At the r2SCAN level, Sn8Bi2AsP3 (#6) shows a volume of 26 Å3/atom.
According to r²SCAN+SOC, a (10-10) slab of Ti2CSb (#194) (8.3 Å thin film) has a DOS within ~0.2 eV of EF of 0.935 states/eV per atom.
At the vdW-DF3-opt2 level, a (101) slab of ScZr4In5 (#123) (9.3 Å thin film) shows a computed VBM–CBM gap of 0.0 eV.
According to r2SCAN, RhNi4Cu15 (#123) has a DOS within ~0.4 eV of EF of 0.702 states/eV per atom.
At the r²SCANh level, Rb2K2HClBr2 (#10) shows a computed VBM–CBM gap of 4.6 eV.
At the HSE06 level, a (101) slab of Ta2Sn (#139) (9.8 Å thin film) (remark: doubtful: it includes the strain energy of another functional's geometry) shows an E_surf of 2.6 J m⁻².
According to RPA@r²SCAN, NbVB2 (#6) has a mixing energy relative to NbB and VB in the Cmcm structure of 45.19 meV/atom.
At the PBEsol+DMFT level, the point defect Ge_Fe in LiLa2FeO6 (#148) (sublattice concentration 1/4) (remark: not the ground state) shows a maximum dynamically screened moment of a d shell in the paramagnetic state of 2.783 Bohr magnetons and a max. instantaneous d moment of 3.064 Bohr magnetons.
At the HSE06 level, a (11-20) slab of BaRhO6I (#149) (7.9 Å thin film) shows a computed VBM–CBM gap of 2.3 eV.
According to HSE12, a (110) slab of CsIF (#139) (9.3 Å thin film) has an electron affinity of 2.5 eV.
At the HSE06 level, the point defect Pb_Sn in D019 Ti3Sn (#194) (doped with 16.7% lead) shows a DOS within ~0.4 eV of EF of 0.772 states/eV per atom.
According to WC, YGaSe2 (R-3m) (remark: doubtful: it includes the strain energy of another functional's geometry) has a formation enthalpy of -1.3 eV per atom.
According to PBEsol, KRb5Au2Br4 (#12) has a bulk modulus of 13 GPa.
According to HSE06, the point defect Co_Cr in Tl2Cr2PbO8 (#166) (sublattice concentration 1/4) has a computed gap between the highest occupied and lowest unoccupied levels of 0.000 eV.
According to HSE12s, a (010) slab of Y3Si (#62) (9.0 Å thin film) has a computed VBM–CBM gap of 0.0 eV.
According to PBEsol, a (10-10) slab of YbAuIn (#189) (13.5 Å thin film) has an E_surf of 1.1 J m⁻².
According to r2SCAN, the point defect Al_Si in Mg3Si2 (#127) (sublattice concentration 1/16) has a substitutional energy of 0.4 eV.
According to HSE06, a (100) slab of LaRu2SiAs (#107) (12.6 Å thin film) has a computed VBM–CBM gap of 0.0 eV.
According to PBEsol, Y4PdAg2Ga (R-3m) has a lowest optical phonon frequency at Γ (imaginary shown as negative) of 54.13 cm^-1.
At the r²SCAN+rVV10 level, the neutral point defect V_Pb in Cs2MgPb (#63) (32-atom supercell, referenced to the pure elements) shows a defect formation energy of 2.0 eV.
At the PET-OMat-S (machine-learned potential) level, the neutral point defect Ga_Sc in MgScGa (#194) (36-atom supercell, referenced to the pure elements) shows a defect formation energy of 1.4 eV.
According to r2SCAN, CoNi3 (#166) has a stiffness matrix element C12 of 149.4 GPa, a stiffness matrix element C13 of 112.5 GPa, a stiffness matrix element C33 of 422.6 GPa, a stiffness matrix element C44 of 85.24 GPa, a maximum site-projected spin moment of 1.954 Bohr magnetons and a Poisson's ratio (Voigt–Reuss–Hill average) of 0.291. Measurements on CoNi3 (alloy, Fm-3m) find an ordered moment of 1.9 μB (for Co, neutron diffuse scattering).
According to r2SCAN, the point defect Lu_La (6-fold site) in La3Pt9AlB2 (#164) (sublattice concentration 1/6) has a cell parameter a of 5.776 Å, a c-axis lattice parameter of 9.259 Å and an atomic volume change ΔΩ/Ω0 of -1.508 %.
At the HSE06 level, a (010) film of Sc3RhGaAl2Sn2 (approximately 12 Å in thickness, {10-10}-oriented in the parent hexagonal frame, magnesium in place of the outermost scandium) shows a DOS within ~0.2 eV of EF of 0.335 states/eV per atom.